First-principles data

| Formula | Symmetry | Method | Shear modulus G [GPa] | Elastic modulus [GPa] | Negative ratio of transverse to axial strain | ρ_calc [g/cm3] | B [GPa] | A^U | experiment |
|---|---|---|---|---|---|---|---|---|---|
| intermetallic LaNiAu | C2/m, no. 12 | r²SCAN | 11.7 | 33.6 | 0.44 | 9.85 | 83.7 | 11 | - |
| intermetallic Y₃Ru₂In | P4/mmm, no. 123 | r²SCAN | 40.7 | 106 | 0.30 | 7.37 | 89.7 | 0.33 | - |
| rubidium zinc fluoride (Rb₂ZnF₆) | Fm3̄m, no. 225 | r²SCAN | 9.6 | 24.9 | 0.30 | 3.83 | 20.8 | 0.00 | - |
| Sc2Ru3Sn | P-3m1 | r²SCAN | 78.6 | 205 | 0.30 | 8.73 | 172 | 0.03 | - |
| La2Rh4GaP3 | P-4m2 | r²SCAN | 54.1 | 146 | 0.35 | 8.22 | 157 | 0.47 | - |
| MgSnTeO₆ | P321, no. 150 | r²SCAN | 77.5 | 198 | 0.28 | 5.87 | 146 | 0.19 | - |
| scheelite lutetium orthovanadate | - | r²SCAN | 67.1 | 177 | 0.32 | 7.09 | 164 | 0.43 | LuVO4 (I41/amd): bulk modulus 147 GPa (powder, high-pressure X-ray diffraction in methanol-ethanol); LuVO4 (zircon-type, I41/amd): density 6.266 g/cm³ (single crystal, 296 K, X-ray density, single-crystal X-ray diffraction) |
| Y2GaSi | Amm2 | r²SCAN | 61.9 | 149 | 0.20 | 5.02 | 82.4 | 0.26 | - |